DFT results

| Compound | Space group | Case | Theory | Calculated band gap E_g [eV] | experiment |
|---|---|---|---|---|---|
| Cs2Cd2Cl3Br3 | P-6m2 | +3% isotropic strain within the (10-10) plane | HSE06@PBE | 4.1 | - |
| InAl3NAs3 | Cm | - | HSE06@PBE | 1.1 | - |
| 2H-SiC | P63mc | - | HSE06@PBE | 3.2 | band gap = 3.33 eV (2H, indirect) |
| ordered GaP0.5Sb0.5 | P-4m2 | - | HSEsol | 0.6 | - |
| InAl5N3As3 | P3m1 | under 6 GPa | DFT-PBE | 0.0 | - |
| Rb2CdSe2O6 | R-3m | - | PW91 | 3.8 | band gap = 4.75 eV (powder, UV-vis diffuse reflectance) |
| HfTi3O8 | C2/m | +1.5% shear strain between [100] and [010] | TPSS | 2.1 | - |
| ordered Mg0.5Zn0.5O | P-4m2 | applied [100]–[001] shear of +3.6% | AM05 | 1.9 | Mg0.5Zn0.5O (alloy): band gap = 4.5 eV (film, metastable solid solution) |
| ScInAl2O6 | R3 | - | DFT-PBE | 3.6 | - |
| orthorhombic LaInO3 | Pnma | - | DFT-r2SCAN | 3.3 | - |
| titanium(IV) oxide | Fd-3m | - | GW (G0W0 from LDA) | 5.6 | TiO2 (phase not stated): band gap = 3.2 eV |
| CdHg4ZnSe6 | Cm | in the CdHg4ZnS6 lattice | HSE03 | 1.0 | - |
| PbHgSSe | R3m | - | DFT-HSE06 | 1.0 | - |
| ordered CdS0.5Se0.5 | R3m | - | DFT (LDA) | 0.7 | - |
| potassium trifluorocobaltate(II) | P4/mmm | -1% uniaxial deformation along [100] | DFT-PBEsol | 0.0 | - |
| Ga2NSb | P3m1 | - | HSEsol | 0.0 | - |